First-principles data

Compound & Space group & Case & Theory & Remark & Result & measured \\
\hline
Cu3TaS3Te & #160 & - & HSE06 & - & calculated energy gap 2.43 eV & - \\
Rb2NaLuF6 & #87 & - & r²SCAN+SOC & - & volume 16.8 Å³/atom & - \\
GaSe & #12 & - & rVV10 & - & volume 25.6 Å³/atom & GaSe (P63/mmc): volume = 24.24 Å³/atom (diffraction) \\
NiPS & P3m1 & - & r²SCAN+rVV10 & - & E_form -0.23 eV per atom & - \\
Mn4Zn3GaSi4 & #38 & - & PET-OMat-S (machine-learned potential) & - & compression modulus 114 GPa & - \\
BaPtGaSn2 & #107 & - & PBEsol & - & calculated energy gap 0.00 eV & - \\
Mn3Si & #223 & - & HSE06 & doubtful; without LO-TO splitting & highest phonon wavenumber at q = 0 (without LO–TO splitting) 378 cm⁻¹ & - \\
ordered Ta0.5Nb0.5Bi & #25 & under biaxial strain of -1% in the (010) plane & HISS & - & calculated energy gap 0.00 eV & - \\
SiO2 & #20 & under uniaxial strain of +4.5% in the [001] direction, other dimensions fixed & BKS (force field) & - & strain energy 9.758 meV/atom; σ_uniaxial (tensile > 0) 2.267 GPa & - \\
Pd2CuSn4 & #166 & +1.8% shear deformation between [0001] and [1-100] & WC & - & density of states N(E) averaged over approximately EF ± 0.2 eV 0.374 states/eV per atom; strain energy 0.843 meV/atom; shear stress 0.722 GPa & - \\
B3P2Sb & P3m1 & - & HSE06 & doubtful: it includes the strain energy of another functional's geometry & E_form -0.06 eV per atom & - \\
RbKNaSb & #216 & - & LDA & - & compression modulus 20 GPa & - \\
ordered In0.375Ga0.625As & #156 & - & HSE06 & - & calculated smallest direct gap 0.604 eV & - \\
Cu2GeTe3 & #44 & uniaxially strained by -2.25% along [001] & HSE06 & - & calculated energy gap 0.00 eV & - \\
Ir5Ni & #123 & - & HSE06 & - & volume 13.4 Å³/atom & - \\
NaMoTl2F6 & Fm-3m & -1% biaxial strain in the (111) plane & PBEsol & - & maximum atom-resolved spin moment 1.875 Bohr magnetons; strain energy 0.459 meV/atom; ⟨σ∥⟩ (tension positive) -0.507 GPa & - \\
Au2AgNiIn2 & C2 & - & MACE-MPA-0 (machine-learned potential) & - & E_form -0.03 eV per atom & - \\
AlInGa2P3As & #8 & - & HSE06 & - & volume 22.2 Å³/atom & - \\
CuV2O4 & #227 & - & r2SCAN & not the ground state; without LO-TO splitting & highest phonon wavenumber at q = 0 (without LO–TO splitting) 624 cm⁻¹ & - \\
ScB2 & #191 & constrained to the AlB2 lattice & PET-OMAD-S (machine-learned potential) & - & Voigt–Reuss–Hill shear modulus 261.9 GPa; modulus of elasticity (Hill average) 610.9 GPa; C11 684.6 GPa; C12 116.0 GPa; C13 161.3 GPa; C33 513.7 GPa & - \\
IrCu & #99 & - & PET-OMat-S (machine-learned potential) & without LO-TO splitting & highest phonon wavenumber at q = 0 (without LO–TO splitting) 237 cm⁻¹ & - \\
YAlSi & P-62m & - & SG4 & - & E_form -0.66 eV per atom & - \\
Lu6As2PSb3 & #12 & - & PBEsol & - & density of states N(E) averaged over approximately EF ± 0.4 eV 0.188 states/eV per atom; Voigt–Reuss–Hill shear modulus 49.66 GPa; modulus of elasticity (Hill average) 122.8 GPa; Poisson's ratio (Voigt–Reuss–Hill average) 0.237; longitudinal wave velocity of the polycrystalline aggregate 3.959 km/s; transverse sound velocity vt of the polycrystalline aggregate 2.325 km/s & - \\
CuAgCdSiS2Te2 & #5 & - & r2SCAN & - & volume 24.9 Å³/atom & - \\